We ran MACE-MPA-0 (machine-learned potential) on tetragonal PbTiO3 in P4mm (at 7.5 GPa) and found that its volume per atom is 12.3 Å^3/atom. In the lab, PbTiO3 (P4mm) at ambient pressure shows a volume of 12.66 Å³/atom (90 K, diffraction).